C4H6N2O (Fdd2): calculated and measured properties

### Volume
| source | value | notes |
|---|---|---|
| r2SCAN+rVV10 | 8.81 Å³/atom | calculated |
| lab | 9.45 Å³/atom | 293 K, diffraction |